1. ordered Sn<sub>0.125</sub>Ge<sub>0.125</sub>Si<sub>0.75</sub> (Pm, No. 6), +0.75% uniaxial strain along [010]: HSE06 (remark: doubtful: the step to a band edge, which was taken from another method's bands, may not hold here) calculated smallest direct gap 0.959 eV
2. SnZrN2 (Ima2): HSE06@PBE calculated smallest direct gap 2.230 eV
3. ordered Mg<sub>1.5</sub>Zn<sub>1.5</sub>WN<sub>4</sub> (Pm, No. 6), +3% biaxial strain in the (001) plane, other dimensions held: HSE06@PBE calculated smallest direct gap 4.193 eV
4. MgZn<sub>2</sub>Se<sub>3</sub> (Imm2, No. 44): HSE06@PBE calculated smallest direct gap 2.707 eV
5. Li<sub>2</sub>TiTeO<sub>6</sub> (Pmm2, No. 25): r2SCAN (remark: doubtful: the gap is so narrow that the bands may be crossed or inverted) calculated smallest direct gap 1.137 eV [expt.: Li2TiTeO6 (Pnn2): band gap = 3.67 eV]
6. ordered In<sub>0.5</sub>Ga<sub>0.5</sub>AlO<sub>3</sub> (R3, No. 146), +3% uniaxial strain along [11-20], other dimensions held: HSE06@PBE calculated smallest direct gap 4.226 eV
7. baddeleyite-type TaNO, +1.6% biaxial strain in the (010) plane, other dimensions held: HSE06@PBE calculated smallest direct gap 3.635 eV [expt.: unstrained TaNO (P21/c): smallest direct gap = 2.67 eV (powder, optical)]
8. In4Se3S (P3m1), +2.4% biaxial strain in the (0001) plane, other dimensions held: PBE0@PBE calculated smallest direct gap 0.827 eV
9. alpha-Zn<sub>3</sub>P<sub>2</sub>, +3% biaxial strain in the (100) plane, other dimensions held: r2SCAN calculated smallest direct gap 0.579 eV [expt.: unstrained Zn3P2 (P42/nmc): band gap = 1.5 eV (300 K, direct)]
10. ordered Sn<sub>0.25</sub>Ge<sub>0.5</sub>Si<sub>0.25</sub>O<sub>2</sub> (Pmmm, No. 47): PBE0@PBE calculated smallest direct gap 3.716 eV
11. Y<sub>2</sub>HfGeO<sub>7</sub> (Cm, No. 8), at 7.5 GPa: r2SCANh calculated smallest direct gap 3.991 eV
12. AlN (P6<sub>3</sub>/mmc, No. 194), +1.5% uniaxial strain along [11-20], other dimensions held: HSEsol calculated smallest direct gap 6.370 eV [expt.: AlN (F-43m): smallest direct gap = 5.93 eV (film, spectroscopic ellipsometry)]